Calculated properties

At the DFT-LDA level, Td-WSe2 (Pmn21) (remark: doubtful: it includes the strain energy of another functional's geometry) shows a formation energy of -0.49 eV/atom. Experimentally, WSe2 (P63/mmc) has a formation enthalpy of -190 kJ/mol (at 298 K). At the GGA-PBEsol level, In$_{2}$AlP$_{3}$ (#156) (remark: doubtful) shows a formation energy of -0.30 eV/atom.